Compound, Symmetry, Case, Method, Remark, Result, measured
iron trifluoride, "R3, No. 146", -, r2SCAN+U, -, E_f -2.6 eV per atom, FeF3 (R-3c): formation enthalpy -1042 kJ/mol (298 K)
Ag₂CsF₇, "Cmce, No. 64", -, HSE, -, theoretical band gap Eg 2.9 eV, -
AlAgTlF₅, "Amm2, No. 38", -, r²SCAN, -, D_calc 5.73 g/cm3; cohesive energy 4.25 eV per atom, -
Li2AlRhS4, P-3m1, -, HSE, -, theoretical minimum direct band gap 2.59 eV, -
lanthanum vanadate, "P6₄22, No. 181", -, r²SCAN, -, E_f -3.2 eV per atom, -
Cs2RbGdCl6, Fm-3m, -, r²SCAN, -, max. atomic moment 6.94 μB; spontaneous magnetization 0.22 T; min(E_non-FM) − EFM 0.0 meV per magnetic atom, -
LiFeS2, Cm, -, r²SCAN, -, D_calc 2.66 g/cm3; decomposition energy ΔEd (compound minus competing phases) 12 meV per atom; cohesive energy 3.95 eV per atom, -
Ti₂B₂C, "P6₃/mmc, No. 194", -, GGA-PBE, -, net magnetic moment μ 0.0 Bohr magnetons per atom, -
strontium fluoroiodide, "R3̄m, No. 166", -, HSE, -, theoretical band gap Eg 4.1 eV, -
antiferrodistortive STO, -, -, r²SCAN, -, net magnetic moment μ 0.0 Bohr magnetons per atom, -
Ba2AcNbO6, R-3, -, HSE, -, theoretical band gap Eg 4.7 eV, -
enargite-type copper thiophosphate, -, -, r2SCAN+rVV10, -, D_calc 4.29 g/cm3; decomposition energy ΔEd (compound minus competing phases) -83 meV per atom; cohesive energy 3.91 eV per atom, -
PtRu₃Ta₂Mg₂, "P4₂/mcm, No. 132", -, GGA-PBE, -, atomic volume 16 Å^3/atom, -
BaMnFe3O7, Cc, -, r2SCAN+U, -, net magnetic moment μ 0.0 Bohr magnetons per atom, -
ZnZr₂B₂, "P6₃/mmc, No. 194", -, r²SCAN, -, atomic volume 14 Å^3/atom, -
Ir₂UThGe₄, "Immm, No. 71", -, GGA-PBE, -, D_calc 11.99 g/cm3; decomposition energy ΔEd (compound minus competing phases) 29 meV per atom; cohesive energy 5.88 eV per atom; total DOS at the Fermi energy 0.55 per eV per atom, -
TaLiOF₄, "C2/m, No. 12", -, HSE, -, theoretical minimum direct band gap 6.15 eV, -
GdAuGe, P-6m2, -, r²SCAN, -, atomic volume 21 Å^3/atom, -
VTiF₆, "P312, No. 149", element: V, r2SCAN+U+V (U and V by linear response), -, largest magnetic moment on any atom calculated with r2SCAN+U+V 2.28 μB, -
V2O5, I41, -, r2SCAN+U, -, atomic volume 23 Å^3/atom, V2O5 (Pmmn): volume 12.65 Å³/atom (diffraction)
Fe₃Li₅F₁₂, "P1, No. 1", -, r2SCAN+U, the magnetic order is undecided, max. atomic moment 4.08 μB; spontaneous magnetization 0.17 T; min(E_non-FM) − EFM -1 meV per magnetic atom, -
defect chalcopyrite ZnGa2S4, I-4, -, r2SCAN+D4, -, D_calc 3.84 g/cm3; decomposition energy ΔEd (compound minus competing phases) -32 meV per atom, "density 3.8 g/cm³ (defect chalcopyrite, structure uncertain)"
Ta₂TeS₄, "P3̄m1, No. 164", -, r2SCAN+rVV10, -, E_f -0.9 eV per atom, -
VB₃O₆, "C2/c, No. 15", -, r2SCAN+U, -, max. atomic moment 1.47 μB; spontaneous magnetization 0.00 T; min(E_non-FM) − EFM -121 meV per magnetic atom, -